We ran r2SCAN meta-GGA on Ni₂YLaGe₄ (space group #38) (under biaxial strain of -0.75% in the (001) plane) and found that its volume is 18.3 Å³/atom.
When PdBa₂O₃ (space group #71) is calculated with DFT (PBEsol), the volume is 17.2 Å³/atom. In the lab, it shows a volume of 17.39 Å³/atom (diffraction).
When LaCO (space group #12) is calculated with optPBE-vdW, the volume is 17.5 Å³/atom.
We ran MS-B86bl on Zn₂CoY₃ (space group #123) and found that its volume is 21.9 Å³/atom.